Computed values

Ag5NiF8 in R-3m; r²SCAN; maximum spin magnetic moment on a single atom 1.820 Bohr magnetons
BaPbZr2O6 in P4/mmm; GLLB-SC; calculated lowest direct band-gap energy E_dir 6.124 eV
rhombohedral ordered Mg₀.₅Zn₀.₅O in R3̄m, No. 166, (0001)-plane biaxial strain: -1%; RPBE; calculated lowest direct band-gap energy E_dir 2.186 eV [experiment: Mg0.5Zn0.5O (alloy, P63mc): band gap 4.5 eV (film)]
rhombohedral ordered Hf₀.₄Zr₀.₆Se₂ in R3̄m, No. 166; MACE-MPA-0 (machine-learned potential); C44 21.60 GPa; ν (Hill average) 0.281; aggregate compressional wave velocity VP 4.457 km/s; transverse acoustic velocity vT in polycrystalline form 2.461 km/s; θD from the mean sound velocity 291.2 K
monoclinic Co₃RuSi₈ in C2/m, No. 12, at 1.5 gigapascals; PBE; V/N 13.3 Å³/atom
rhombohedral Sn₂CO in R3̄m, No. 166; PBE (remark: without LO-TO splitting); ω_max(Γ) 300 cm-1
α-Sn in Fd-3m; GFN1-xTB (tight binding); compression modulus 59 GPa [experiment: bulk modulus 43 GPa (diamond cubic (alpha))]
cubic ZnAu₃ in Pm3̄m, No. 221; PBEsol; cell length a 4.021 Å; ρ_calc 16.76 g cm⁻³; avg. NN distance rNN 2.844 Å
hexagonal ordered W₀.₅Mo₀.₅O₃ in P6/mmm, No. 191; PBEsol; cell length a 7.393 Å; c 7.599 Å; ρ_calc 5.204 g cm⁻³; avg. NN distance rNN 1.900 Å
tetragonal Ta₂SiC in P4/mmm, No. 123; r²SCAN; θD from the mean sound velocity 450.0 K
monoclinic CrLiAs₂O₇ in C2, No. 5; PBE+U; V/N 12.0 Å³/atom
monoclinic SnMo₂TiS₈ in C2/m, No. 12; PBEsol; DOS near EF (about ±0.4 eV) 0.466 states/eV per atom; G_Hill 30.08 GPa; VRH Young's modulus 73.99 GPa
monoclinic PbSeO₃ in P2₁/m, No. 11, ε_biax = +1.6% in the (001) plane, all other strains zero; rVV10 (remark: without LO-TO splitting); ω_max(Γ) 720 cm-1
TiVO4, sheet; PBEsol; work function 6.22 eV
trigonal ordered VS₁.₅Te₀.₅ in P3m1, No. 156; r²SCAN; total magnetic moment per atom 0.31 μB per atom
L12 PtFe₃ in Pm3̄m, No. 221, uniaxially strained by +1% along [001]; MEAM (force field); E_strain 0.322 meV/atom; uniaxial stress σ (positive in tension) 0.841 GPa
tetragonal Al₅In₂ in I4/mmm, No. 139; SevenNet-l3i5 (machine-learned potential); lowest Γ-point phonon frequency excluding acoustic modes (imaginary reported as negative) -34.93 cm-1
PdIn3 in Immm; MACE-MPA-0 (machine-learned potential); V/N 23.4 Å³/atom
rutile CrO₂ in P4₂/mnm, No. 136, (110)-plane biaxial strain: -0.8%; PBEsol; cell length a 4.390 Å; c 2.871 Å; ρ_calc 5.041 g cm⁻³; avg. NN distance rNN 1.879 Å; minimum distance from Cr to its nearest neighbors 1.870 Å; longest Cr bond length in the first coordination shell 1.892 Å [experiment: unstrained CrO2 (P42/mnm): a = 4.419, c = 2.915 Å, density 4.9 g/cm³]
orthorhombic TiSiO₄ in Fmmm, No. 69; rigid-ion Morse (force field) (remark: without LO-TO splitting); ω_max(Γ) 1025 cm-1
rhombohedral Cu₂Ni₂Ir in R3̄m, No. 166, at the lattice parameters of CoNi₂Cu₂; revPBE; DOS near EF (about ±0.2 eV) 1.066 states/eV per atom
Sn2CSiO8 in C2, +3% biaxial strain in the (100) plane; PBEsol+D3(BJ); me* 0.70 m₀
orthorhombic SnGeSi₄ in Imm2, No. 44; HSE06; calculated lowest direct band-gap energy E_dir 0.943 eV
SnSiO4 in I-4; PBEsol; calculated lowest direct band-gap energy E_dir 3.536 eV
K2CoSe2 in Ibam, spins alternating (110) planes; PBEsol; total magnetic moment per atom 0.00 μB per atom
Fe3PtCo in P4mm; PBEsol; ρ_calc 11.66 g cm⁻³; avg. NN distance rNN 2.487 Å; cell length a 2.755 Å; c 15.81 Å; mean bond length between the Co site and its 12 nearest neighbours 2.532 Å
HSe in P41212; HSE06@PBE; calculated lowest direct band-gap energy E_dir 3.605 eV
rhombohedral SbNiO₃ in R3, No. 146; PBE (remark: doubtful); me* 2.87 m₀
trigonal AlIn₂P₂As in P3m1, No. 156; PBE; formation energy from the elements -0.33 eV per atom
orthorhombic NbBiBa₂O₆ in Pmm2, No. 25; rVV10 (remark: doubtful); me* 3.23 m₀
orthorhombic SnGe₃S₂Se₂ in Imm2, No. 44; MACE-MPA-0 (machine-learned potential); V/N 25.4 Å³/atom
monoclinic PbSO₃ in P2₁/m, No. 11, uniaxially strained by -2% along [001]; PBEsol; cell length a 4.487 Å; lattice constant b 5.335 Å; c 6.177 Å; ρ_calc 6.675 g cm⁻³; avg. NN distance rNN 1.749 Å; minimum distance from S to its nearest neighbors 1.538 Å [experiment: PbSO3 (P21/m): a = 4.505, b = 5.333, c = 6.405 Å (X-ray diffraction, on the paper's own axes); unstrained PbSO3 (scotlandite, P21/m): density 6.37 g/cm³]